DFT results

rock-salt GdN(110) surface, d_slab = 8.7 Å by DFT-PBEsol -> avg. NN distance r_NN 2.332 angstrom, distance between the top and bottom atomic planes of the slab 6.776 angstrom, shortest interatomic contact 2.284 angstrom
GaInSSe (space group P6₃mc), atomically thin sheet, N = 2 layers by DFT-r2SCAN (remark: doubtful) -> E_vac − E_VBM 5.50 eV
Cu2Al3 (space group P-3m1), (10-10) surface, 10.8 Å film by DFT-PBEsol (remark: doubtful: it includes the strain energy of another functional's geometry) -> surface formation energy 1.63 J/m²
Au₄IN (space group I4̄m2) by PET-MAD-S 1.6 (machine-learned potential) -> E_form 0.56 eV per atom
rock-salt BaO(110) surface, d_slab = 9.9 Å by DFT-PBEsol (remark: doubtful: it includes the strain energy of another functional's geometry) -> surface formation energy 0.88 J/m²
rock-salt NZr (space group Fm3̄m) by DFT-PBE -> E_form -1.74 eV per atom [measured: formation enthalpy -365.3 kJ/mol (fcc metal lattice, 298 K)]
CuPb₃Zr₅ (space group P6₃/mcm), Ni substituting for Cu, site fraction 1/4 by DFT-PBE -> DOS within ~0.4 eV of E_F 0.809 states/eV per atom
Hg₂SeTe(110) surface (space group Pmc2₁), d_slab = 3.9 Å by DFT-PBEsol -> E_vac − E_VBM 5.16 eV
MoSSe (space group Pm), atomically thin sheet, N = 2 layers by HSE06@PBE -> computed band gap E_g 1.63 eV [measured: MoSSe (P3m1): optical gap 1.78 eV (film, 1 layer, 0 K, photoluminescence of the neutral exciton)]
CNTi₂(112̄0) surface (space group R3̄m), d_slab = 7.6 Å by WC (remark: doubtful: it includes the strain energy of another functional's geometry) -> surface formation energy 3.53 J/m²
Al₄AsP₃ (space group P4̄3m) by MACE-MPA-0 (machine-learned potential) -> E_form -0.59 eV per atom
rock-salt BiSc(110) surface, d_slab = 12.6 Å by revPBE -> electron work function 3.64 eV
AlPS₄ (space group I4̄) by HSE06@PBE -> computed largest gap near E_F 3.513 eV, computed energy separation between the highest filled and lowest empty states 3.513 eV
Ru3Rh (space group Imm2) by PBE+SOC -> DOS within ~0.4 eV of E_F 0.992 states/eV per atom
Pt₃S₂Se₄ (space group P3̄m1), Sn substituting for Pt (next to 6 Se), site fraction 1/12 by PBE+D3(BJ) -> DOS within ~0.4 eV of E_F 0.210 states/eV per atom
C₃MoSi₂ (space group P3m1), neutral Si-on-C antisite (next to 3 Mo and 1 Si), 24-atom cell, μ_i = μ_i(pure element) by PET-OMat-S (machine-learned potential) -> formation enthalpy 1.37 eV
NiSiV(110) surface (space group F4̄3m), d_slab = 5.7 Å by DFT-PBEsol (remark: doubtful) -> DOS within ~0.2 eV of E_F 0.570 states/eV per atom, spin polarization around the Fermi energy -10.30 %
GeN₈Si₂Sn₃ (space group Pm), neutral Sn-on-Si antisite (site 1 of 2), 28-atom host supercell by HSE06@PBE (remark: doubtful) -> computed largest gap near E_F 2.243 eV
Ba2BiSb2 (space group Immm), (001) surface, 10.0 Å film by DFT-PBEsol -> surface formation energy 0.71 J/m²
Ga3AlO6 (space group R3), Hg substituting for Ga (site 3 of 3), 1 in 12 by DFT-PBEsol -> ΔE_sub 6.27 eV
Ge₂O₆Ti(001) surface (space group C2/c), d_slab = 10.5 Å by DFT-HSE06 -> computed smallest direct gap 4.406 eV
Pd₂SeTe (space group P6̄m2) by DFT (LDA) -> DOS within ~0.2 eV of E_F 0.556 states/eV per atom, ⟨v_F⟩ 4.974 10⁵ m/s
Li₃PS₂Se₂ (space group Fmm2) by DFT-PBE -> a-axis lattice constant 8.160 angstrom, length of lattice vector b 8.188 angstrom, lattice parameter c 10.34 angstrom
CuPt-ordered As₂GaIn (space group R3m), neutral vacant Ga site, 28-atom cell, μ_i = μ_i(pure element) by PET-OMAD-S (machine-learned potential) -> formation enthalpy 2.25 eV
In₂Ni(101) surface (space group I4/mcm), d_slab = 6.3 Å by DFT-PBE -> avg. NN distance r_NN 2.625 angstrom, distance between the top and bottom atomic planes of the slab 4.949 angstrom, shortest interatomic contact 2.592 angstrom
CdMgScSr(110) surface (space group P4mm), d_slab = 10.4 Å by PW91 -> electron work function 3.21 eV
TiB (space group Pnma), Hf substituting for Ti, 1 in 16 by r²SCAN+SOC -> DOS within ~0.4 eV of E_F 0.487 states/eV per atom
hcp Ag (space group P63/mmc), (0001) surface, 14.5 Å film by WC (remark: doubtful: it includes the strain energy of another functional's geometry) -> surface formation energy 0.98 J/m² [measured: Ag (Fm-3m): mean surface energy 1.14 J/m²]
CMoNTa (space group P3m1) by DFT-r2SCAN -> DOS within ~0.4 eV of E_F 0.302 states/eV per atom
Ti(001) surface (space group Fm3̄m), d_slab = 14.2 Å by spline MEAM (force field) -> surface formation energy 1.51 J/m² [measured: Ti (P63/mmc): mean surface energy 1.7 J/m²]
CoRuTaTi (space group P4mm) by DFT-PBE -> lowest zone-centre optic mode frequency (negative when imaginary) 127.2 cm^-1
beta-Si3N4 (space group P63/m), Sb substituting for Si, 1 in 12 by DFT-HSE06 (remark: doubtful) -> total magnetic moment per cell 0.000 μB, largest local spin magnetic moment μ_spin 0.000 μB